{"compound": "monoclinic ordered ZnSe0.4Te0.6", "space_group": "Cm, #8", "method": "MACE-MPA-0+D3(BJ) (machine-learned potential)", "compression modulus [GPa]": 55}
{"compound": "orthorhombic Ba2Mn2Sb3Bi", "space_group": "Immm, #71", "system": "under biaxial strain of -1.5% in the (001) plane", "method": "PBE", "maximum distance from Sb to its first-shell neighbors [Å]": 3.151, "strain along the (001) plane normal [%]": 1.341}
{"compound": "diamond-cubic Ge", "space_group": "Fd-3m", "method": "PBEsol+D3(BJ)", "VRH shear modulus G [GPa]": 50.10, "Young's modulus (Voigt–Reuss–Hill average) [GPa]": 122.0, "C11 [GPa]": 120.4, "C12 [GPa]": 47.70, "C44 [GPa]": 62.12, "measured": "shear modulus = 56.4 GPa (isotropic-solid value), Young's modulus = 130.3 GPa (cubic, 298 K), C11 = 124 GPa (diamond, 298 K, ultrasound), C12 = 48.2 GPa (single crystal, 298 K, adiabatic), C44 = 67 GPa (cubic, single crystal, 298 K, adiabatic)"}
{"compound": "titania-II", "space_group": "Pbcn, #60", "method": "PBEsol", "cell volume per atom [Å^3/atom]": 10.1, "measured": "TiO2 (P42/mnm): volume = 10.39 Å³/atom (300 K, diffraction)"}
{"compound": "LuNbO4", "space_group": "P-4m2", "method": "rSCAN", "calculated smallest direct gap [eV]": 2.309}
{"compound": "triclinic SnSeS", "space_group": "P1, #1", "method": "r2SCAN+D3(BJ)", "remark": "doubtful", "conduction-band effective mass [m₀]": 0.33}
{"compound": "orthorhombic Fe-Pt-Ni compound FePtNi2", "space_group": "Pmma, #51", "system": "under biaxial strain of +3% in the (100) plane", "method": "PBEsol", "maximum distance from Pt to its first-shell neighbors [Å]": 2.659, "strain along the (100) plane normal [%]": -1.926}
{"compound": "trigonal HfSSe", "space_group": "P3m1, #156", "method": "optB88-vdW", "cell volume per atom [Å^3/atom]": 23.9}
{"compound": "hexagonal WCrP2Cl2", "space_group": "P-6m2, #187", "system": "at 1.5 GPa", "method": "r2SCAN", "density of states N(E) averaged over approximately EF ± 0.2 eV [states/eV per atom]": 0.793}
{"compound": "monoclinic Ag3FeP2O8", "space_group": "C2/m, #12", "method": "PBE+U", "highest spin moment of any atom [Bohr magnetons]": 4.370}
{"compound": "α-cristobalite SiO2", "space_group": "P43212", "system": "at 5 GPa", "method": "PBEsol", "remark": "doubtful", "relative volume change [%]": -19.34}
{"compound": "HfSnO4", "space_group": "Pnc2", "method": "GW (G0W0 from PBE)", "calculated Eg [eV]": 4.65}
{"compound": "Cd4SeTe3", "space_group": "P4/mmm", "method": "MACE-MPA-0 (machine-learned potential)", "cell volume per atom [Å^3/atom]": 27.8}
{"compound": "rhombohedral Pb5C3Ge2", "space_group": "R3m, #160", "system": "at 3 GPa", "method": "PBE", "unit cell dimension a [Å]": 3.682, "cell parameter along the c axis [Å]": 57.76, "ρ [g/cm^3]": 8.944, "mean nearest-neighbor separation [Å]": 2.466, "min. Pb–1NN distance [Å]": 2.272, "maximum distance from Pb to its first-shell neighbors [Å]": 3.020}
{"compound": "tetragonal BaNiS2 (barium nickel sulfide)", "space_group": "P4/nmm, #129", "system": "uniaxial [110] strain of -1%", "method": "PBEsol", "strain energy [meV per atom]": 1.039, "stress along the uniaxial loading direction (positive for tension) [GPa]": -1.528}
{"compound": "HfTiO4", "space_group": "P-4m2", "system": "at 6 GPa", "method": "r2SCAN", "remark": "doubtful", "conduction-band effective mass [m₀]": 1.15}